Q: What does HISS give for Fr6H2BrCl3 (Cm, #8)?
A: The calculated direct band gap is 4.024 eV.

Task: estimate the rVV10 result for InSe (C2/m, #12) (+1.5% biaxial strain in the (100) plane, other dimensions held) (remark: doubtful: it relaxed to a cell whose proportions differ from the given one's by over 8%).
Answer: E_strain 2.726 meV atom⁻¹ and average in-plane stress (tensile positive) 1.000 GPa

Q: What does MACE-MPA-0 (machine-learned potential) give for BaNiBiO6 (P312) (on the lattice of BaPtBiO6)?
A: The lowest q = 0 optical phonon frequency ν_opt (minus sign if imaginary) is 56.55 cm⁻¹.

Task: estimate the r2SCAN result for ScAgCuIn (F-43m, #216) (+1% biaxial strain in the (001) plane).
Answer: density ρ 7.725 g cm⁻³, average nearest-neighbor distance 2.849 Å, minimum distance from Sc to its nearest neighbors 2.849 Å, maximum first-shell Sc–neighbour separation r_max 2.849 Å and out-of-plane strain normal to (001) -1.384 %

Task: estimate the r²SCAN-L result for Rb2TeO3 (P321) (-0.75% biaxial strain in the (0001) plane).
Answer: E_strain 0.691 meV atom⁻¹ and average in-plane stress (tensile positive) -0.443 GPa

Q: What does HSE06+D3(BJ) give for C2H3AuClN (P21/m)?
A: The calculated direct band gap is 4.810 eV.

Q: What does PBEsol give for La2Al2TeSe3 (Pm, #6)?
A: The bulk modulus K is 62 GPa.

Task: estimate the r2SCAN result for CsAuS3 (C2/c, #15) (remark: without LO-TO splitting).
Answer: highest phonon wavenumber at q = 0 (without LO–TO splitting) 438 cm⁻¹

Task: estimate the PBEsol result for L12 ZrPt3 (Pm-3m, #221) (+1.5% biaxial strain in the (001) plane, other dimensions held).
Answer: lowest q = 0 optical phonon frequency ν_opt (minus sign if imaginary) 105.1 cm⁻¹

Task: estimate the PBEsol result for Hf2Pd2LiAg (Amm2, #38).
Answer: Debye temperature Θ_D from the average sound velocity 276.7 K

Task: estimate the PBEsol result for BaAu2As2 (P2_1/m, #11).
Answer: bulk modulus K 82 GPa

Q: What does AM05 give for Mg2CdHgSe4 (I-4)?
A: The bulk modulus K is 50 GPa.

Task: estimate the HSE06 result for Re2GaC (R3m).
Answer: calculated E_g 0.0 eV

Task: estimate the HISS result for V4FeMo3 (Fmmm, #69).
Answer: lowest q = 0 optical phonon frequency ν_opt (minus sign if imaginary) 86.32 cm⁻¹

Q: What does HSE06 give for anti-rutile Ti2N?
A: The atomic volume is 12 Å3/atom.
As measured, Ti2N (P42/mnm) has a volume of 12.37 Å³/atom (diffraction).

Task: estimate the r2SCAN result for MgMnAl (Pmmm, #47) (remark: doubtful).
Answer: largest normal-mode wavenumber at the simulation cell's Brillouin-zone center 364.4 cm⁻¹

Task: estimate the PET-OMAD-S (machine-learned potential) result for Na2HgSiS4 (I-42m, #121) (-4.5% uniaxial strain along [110], other dimensions held) (remark: without LO-TO splitting).
Answer: highest phonon wavenumber at q = 0 (without LO–TO splitting) 549 cm⁻¹

Task: estimate the PBEsol result for CdZn4Te5 (R3m).
Answer: heat of formation -0.4 eV per atom

Task: estimate the evGW0@PBEsol result for Rh4Bi4Se3S (R3) (-0.8% uniaxial strain along [11-20]).
Answer: calculated E_g 0.7 eV

Task: estimate the r2SCAN result for NiGe (P213).
Answer: longitudinal sound velocity v_l (polycrystalline) 4.896 km s⁻¹, transverse elastic wave velocity in the polycrystal 2.191 km s⁻¹ and Debye temperature Θ_D from the average sound velocity 315.0 K

Q: What does r2SCAN give for BaRhSiO6 (P312) (remark: doubtful)?
A: The cell length c is 5.802 Å.

Q: What does PBEsol give for Cd2Mg3S2Te3 (R3m) (+1% biaxial strain in the (0001) plane)?
A: The calculated direct band gap is 0.677 eV.

Q: What does HSE06 give for Al5PAs3Sb (R3m, #160)?
A: The calculated direct band gap is 1.509 eV.

Q: What does PBEsol+SOC give for Sr2Cr2OTe2F2 (I4/mmm, #139) (at 12 GPa)?
A: The magnetization M is 0.8 Bohr magnetons per atom.